Na7O2At3 (I4/mmm); HSE06 hybrid DFT; computed band gap: 2.82 eV
monoclinic antimony trifluoride (C2/m, monoclinic); HSE06 hybrid DFT; computed band gap: 5.41 eV; vs measured: SbF3 (Ama2): optical gap 4.3 eV (UV-vis-NIR absorption edge)
monoclinic TlCuUS4 (P2_1/m, monoclinic); HSE06 hybrid DFT; computed band gap: 0.00 eV
monoclinic CsPuP2S7 (P2_1/c, monoclinic); r²SCAN+rVV10; computed band gap: 0.92 eV
Ag2Se2O7 (P21/c); r2SCAN meta-GGA; computed band gap: 0.74 eV
orthorhombic SrMg2ReN4 (Pmn2_1, orthorhombic); HSE06 hybrid DFT; computed band gap: 1.18 eV
cubic LiTaCoGa (F-43m, cubic); HSE06 hybrid DFT; computed band gap: 1.57 eV
monoclinic MgGe2Br6 (C2/m, monoclinic); r²SCAN+rVV10; computed band gap: 2.77 eV
rhombohedral CrIrF6 (R-3, rhombohedral); HSE06 hybrid DFT; computed band gap: 3.50 eV
monoclinic Ag2As2O7 (C2/c, monoclinic); HSE06 hybrid DFT; computed band gap: 2.17 eV
rhombohedral Ba4N2ICl (R-3m, rhombohedral); HSE06 hybrid DFT; computed band gap: 1.90 eV
orthorhombic AgCdVO4 (Pnma, orthorhombic); r2SCAN meta-GGA; computed band gap: 2.38 eV
rock-salt lithium bromide; GW (G0W0 from r²SCAN); computed band gap: 7.76 eV; vs measured: optical gap 7.2 eV (lowest absorption peak)
tetragonal SrBiUO2 (I4mm, tetragonal); HSE06 hybrid DFT; computed band gap: 0.00 eV
tetragonal MgCo2RuC (P4/mmm, tetragonal); HSE06 hybrid DFT; computed band gap: 0.00 eV
rhombohedral Pm6BiO12 (R-3, rhombohedral); HSE06 hybrid DFT (remark: 4f levels left out); computed band gap: 0.00 eV
double perovskite Eu2HoTaO6; HSE06 hybrid DFT (remark: 4f levels left out); computed band gap: 2.09 eV
hexagonal TaWSe4 (P-6m2, hexagonal); r²SCAN+rVV10; computed band gap: 0.00 eV
Sc5Sn2Bi2 (Cmce); r2SCAN meta-GGA; computed band gap: 0.00 eV
Ho2Ni2Pb (Cmmm); r2SCAN meta-GGA (remark: 4f levels left out); computed band gap: 0.00 eV
tetragonal Sc4TiN4 (I4/m, tetragonal); HSE06 hybrid DFT; computed band gap: 0.00 eV
trigonal TlMnMoO6 (P312, trigonal); HSE06 hybrid DFT; computed band gap: 0.00 eV
orthorhombic potassium strontium vanadate (Pnma, orthorhombic); HSE06 hybrid DFT; computed band gap: 5.52 eV
Cs2K4Mg2O5 (C2/m); HSE06 hybrid DFT; computed band gap: 3.32 eV